DFT results

BaBiO$_{2}$Br [I4mm], -2% [110] uniaxial strain | GLLB-SC | computed smallest direct gap: 4.410 eV
ordered In$_{0.75}$Ga$_{0.25}$P [P$\bar{4}$3m], -2% [111] uniaxial strain | GLLB-SC | computed smallest direct gap: 1.631 eV [experimental value: In0.75Ga0.25P (P63mc): band gap = 1.6 eV (nanostructure, 10 K, photoluminescence assigned to band-to-band emission)]
α-Ga2O3 [R-3c], at 1.5 GPa | HSE06@PBE | computed smallest direct gap: 4.747 eV [experimental value: Ga2O3 (α (corundum), R-3c) at ambient pressure: smallest direct gap = 5.3 eV]
CdZnSe2 [P3m1], at 6 GPa | DFT (PBE) | computed smallest direct gap: 0.856 eV [experimental value: CdZnSe2 (alloy, F-43m) at ambient pressure: band gap = 2.1 eV (experimental value quoted from Adachi's 2009 compilation)]
HfSiC$_{2}$ [P3m1] | DFT (PBE) | computed smallest direct gap: 0.953 eV
GeBi$_{4}$Te$_{7}$ [P$\bar{3}$m1], under uniaxial strain of -2.25% in the [1$\bar{1}$00] direction, other dimensions fixed | GLLB-SC | computed smallest direct gap: 0.794 eV [experimental value: unstrained GeBi4Te7 (P-3m1): band gap = 0.21 eV (electrical resistivity)]
In$_{2}$GaAlN$_{4}$ [Pm], +2% [001] uniaxial strain | DFT (PBE) | computed smallest direct gap: 0.640 eV
ordered Sn$_{0.25}$Si$_{0.75}$O$_{2}$ [P3m1], at the lattice parameters of GeSi$_{3}$O$_{8}$ | hybrid DFT (HSE06) | computed smallest direct gap: 5.640 eV
CaSrSn$_{2}$O$_{6}$ [Fm$\bar{3}$m] | TASK | computed smallest direct gap: 3.233 eV
MgZnGe2O6 [R3], -2% biaxial strain in the (0001) plane | HSE06@PBE | computed smallest direct gap: 5.266 eV
cubic RbZnF$_{3}$ | HSE06@PBE | computed smallest direct gap: 7.468 eV
YScTa$_{2}$O$_{8}$ [I$\bar{4}$] | DFT (PBE) | computed smallest direct gap: 4.034 eV
ordered Hf$_{0.5}$Zr$_{0.5}$S$_{2}$, 2D form, in-plane strain: +3%, biaxial | DFT (PBEsol) | computed smallest direct gap: 1.411 eV
ordered Mg$_{0.25}$Zn$_{0.75}$O [I$\bar{4}$2m], biaxially strained by +3% in the (001) plane | GLLB-SC | computed smallest direct gap: 3.112 eV [experimental value: Mg0.25Zn0.75O (alloy, wurtzite, P63mc): band gap = 3.8 eV (film, 300 K, optical absorption)]
SrCaHfSnO$_{6}$ [F$\bar{4}$3m] | LAK | computed smallest direct gap: 4.768 eV
trigonal In$_{2}$S$_{3}$ [P$\bar{3}$m1] | HSE06@PBE | computed smallest direct gap: 1.854 eV [experimental value: In2S3 (β, I41/amd): smallest direct gap = 2.03 eV (300 K, optical)]
double perovskite Rb$_{2}$KScF$_{6}$ [Fm$\bar{3}$m] | HSEsol | computed smallest direct gap: 8.579 eV
PbCdGeS$_{4}$ [I$\bar{4}$], +2.4% (001) biaxial strain, out-of-plane dimension fixed | DFT (PBE) | computed smallest direct gap: 2.288 eV
B3 TiC | WC+SOC | computed smallest direct gap: 0.345 eV
YGaN$_{2}$ [R$\bar{3}$m] | GW (G₀W₀@PBE) | computed smallest direct gap: 2.767 eV
HfSSe, 2D form, in-plane strain: -1%, biaxial | DFT-LDA | computed smallest direct gap: 1.400 eV
HfCl$_{4}$ [P2/c], +0.5% [001] uniaxial strain | DFT-LDA | computed smallest direct gap: 3.741 eV
CaVAsO6 [Cm], +1% biaxial strain in the (001) plane, other dimensions held | rev-vdW-DF2 | computed smallest direct gap: 2.207 eV
2H-SnS2 [P-3m1], -1.6% biaxial strain in the (0001) plane | B3LYP | computed smallest direct gap: 3.190 eV [experimental value: unstrained SnS2 (P-3m1): smallest direct gap = 2.88 eV (optical measurement)]